Crystal	Space group	System	expt.	Method	Remark	Result
4H diamond (C)	P63/mmc	+1.6% uniaxial strain along [0001]	-	PBEsol	-	mean transverse normal strain -0.049 %
PtFe	R-3m, no. 166	-3% biaxial strain in the (0001) plane, other dimensions held	unstrained PtFe (CuAuI type, P4/mmm): ordered moment 2.8 μB (for Fe, 300 K, ordered, moment parallel to c, neutron diffraction)	r2SCAN	not the ground state	DOS near E<sub>F</sub> (about ±0.4 eV) 0.833 states/eV per atom; maximum local spin moment 2.851 Bohr magnetons
lanthanum lutetium oxide (LaLuO<sub>3</sub>)	P3m1, no. 156	-	-	revPBE	doubtful	orientationally averaged effective hole mass (harmonic average) 1.205 m_0
Zr<sub>2</sub>Fe<sub>3</sub>Ga	P6<sub>3</sub>/mmc, no. 194	-	-	PW91	doubtful: it includes the strain energy of another functional's geometry	enthalpy of formation -0.36 eV atom⁻¹
MnNiC<sub>2</sub>O<sub>6</sub>	R-3, no. 148	-	-	PBE	doubtful	orientationally averaged effective hole mass (harmonic average) 3.697 m_0
tetragonal PTO	-	-3.6% biaxial strain in the (001) plane	-	LDA (VWN)	-	calculated minimum vertical band gap 2.687 eV
Nb3SnSe2S6	-	sheet, +3% biaxial strain in its plane	-	PBEsol	-	calculated energy gap 0.00 eV
Ag2MnSnS4	I-42m	-	Ag2MnSnS4 (agmantinite, orthorhombic, Pmn21): density 4.574 g/cm³ (natural mineral, from X-ray cell)	PBEsol	-	unit-cell parameter a 5.566 Å; c 11.66 Å; mass per unit volume 4.757 g/cc; average nearest-neighbor distance ⟨d<sub>NN</sub>⟩ 2.411 Å
Y<sub>2</sub>LuScO<sub>6</sub>	P3m1, no. 156	P3m1 order with 30% unlike pairs	-	PBE	-	mass per unit volume 6.367 g/cc; average nearest-neighbor distance ⟨d<sub>NN</sub>⟩ 2.216 Å; unit-cell parameter a 3.584 Å; c 23.14 Å
B1 rubidium chloride	-	at 1 GPa	RbCl (Fm-3m) at ambient pressure: volume 35.63 Å³/atom (diffraction)	PBE	-	average volume per atom 35.3 Å³/atom
rhodium aluminide (RhAl)	P-6m2, no. 187	-	-	PBE	without LO-TO splitting	maximum zone-center phonon frequency (no LO-TO splitting) 352 cm-1
ordered InP<sub>0.875</sub>As<sub>0.125</sub>	Fmm2, no. 42	-1% biaxial strain in the (001) plane	-	PET-OMAD-S (machine-learned potential)	-	E<sub>strain</sub> 1.308 meV per atom; average in-plane stress (σ<sub>xx</sub> + σ<sub>yy</sub>)/2 (tensile > 0) -0.840 GPa
ordered SnS<sub>0.6</sub>Te<sub>0.4</sub>	I4/mmm, no. 139	-	-	SevenNet-0 (machine-learned potential)	without LO-TO splitting	maximum zone-center phonon frequency (no LO-TO splitting) 215 cm-1
Ba<sub>2</sub>Ni<sub>5</sub>Ge<sub>4</sub>	C2/m, no. 12	+1.6% biaxial strain in the (010) plane	-	PET-OMat-S (machine-learned potential)	-	average volume per atom 19.9 Å³/atom
ordered Ge<sub>0.5</sub>Si<sub>2.5</sub>N<sub>4</sub>	Pm, no. 6	-3% biaxial strain in the (001) plane	-	PBEsol	-	m<sub>e</sub>* 0.79 m_0
Pt<sub>2</sub>Si<sub>3</sub>	P6<sub>3</sub>/mmc, no. 194	+2.4% biaxial strain in the (0001) plane	-	PBE	-	(0001) out-of-plane strain -1.245 %
Nb<sub>5</sub>P<sub>6</sub>	P6<sub>3</sub>/mcm, no. 193	-	-	LDA	-	DOS near E<sub>F</sub> (about ±0.4 eV) 0.481 states/eV per atom
ordered Ge<sub>0.25</sub>Si<sub>0.75</sub>	P3m1, no. 156	-	Ge0.25Si0.75 (diamond-type random alloy, Fd-3m): highest zone-centre phonon 502 cm⁻¹ (film, 300 K, Raman scattering)	PBEsol	without LO-TO splitting	maximum zone-center phonon frequency (no LO-TO splitting) 490 cm-1
PtNi<sub>5</sub>	C2/m, no. 12	-	-	PBE+rVV10L	-	calculated energy gap 0.00 eV
BaCaHf<sub>2</sub>O<sub>6</sub>	P4/mmm, no. 123	-	-	PBE	-	m<sub>e</sub>* 0.48 m_0
Y<sub>2</sub>ScGaN<sub>4</sub>	R-3m, no. 166	-	-	PBE	without LO-TO splitting	maximum zone-center phonon frequency (no LO-TO splitting) 589 cm-1
ordered In<sub>0.5</sub>Al<sub>0.5</sub>P	P3m1, no. 156	-	-	MS2	-	average volume per atom 22.9 Å³/atom
AlVSi2S2	P4mm, #99	-	-	PBE	-	enthalpy of formation -0.29 eV atom⁻¹
SiZrO4	I-4m2	-	-	GW (G0W0 from PBE)	-	calculated minimum vertical band gap 5.359 eV
BaGd	Pm-3m, no. 221	+2% biaxial strain in the (001) plane	-	LDA	-	mass per unit volume 6.335 g/cc; average nearest-neighbor distance ⟨d<sub>NN</sub>⟩ 3.691 Å; minimum distance from Gd to its nearest neighbors 3.691 Å; longest Gd–neighbour distance in the first coordination sphere 3.691 Å; (001) out-of-plane strain -3.921 %
In2S3	R-3m	-	In2S3 (R-3c): volume 21.83 Å³/atom (diffraction)	PBE+D3(BJ)	-	average volume per atom 22.0 Å³/atom
ZnSn<sub>3</sub>O<sub>4</sub>	P4mm, no. 99	-	-	optB88-vdW	-	orientationally averaged effective hole mass (harmonic average) 0.964 m_0
TiAu2	I4/mmm	+1.6% biaxial strain in the (001) plane, other dimensions held	-	r2SCAN	-	DOS near E<sub>F</sub> (about ±0.2 eV) 0.485 states/eV per atom; average electron speed at the Fermi level 3.182 10⁵ m/s; spin polarisation near the Fermi level 43.88 %; maximum local spin moment 0.453 Bohr magnetons; E<sub>strain</sub> 8.715 meV per atom; average in-plane stress (σ<sub>xx</sub> + σ<sub>yy</sub>)/2 (tensile > 0) 5.145 GPa
PbSi5C3Ge3	P3m1	-	-	GFN1-xTB (tight binding)	-	average volume per atom 17.7 Å³/atom
tungsten(VI) oxide (WO<sub>3</sub>)	R-3c, no. 167	on the lattice of TeO3	-	PBE	without LO-TO splitting	maximum zone-center phonon frequency (no LO-TO splitting) 1029 cm-1
MgZnCu	Imma, no. 74	-	-	LDA	-	longest Mg–neighbour distance in the first coordination sphere 3.047 Å
WTiO<sub>4</sub>	Cmmm, no. 65	+3.6% uniaxial strain along [100]	-	r2SCAN	-	calculated energy gap 0.00 eV